Benchmark for BaMnGaF7 (C2/c)

Volume
- calculated, r²SCAN+U: 13.34 Å³/atom
- calculated, DFT-r2SCAN: 13.3 Å³/atom
- expt.: 13.45 Å³/atom (293 K, diffraction)